{"compound": "calcite-type vanadium(III) borate", "observed": "net moment 0.362 μB/atom (from static magnetisation)", "method": "revTPSS", "net magnetic moment [μB per atom]": 0.40}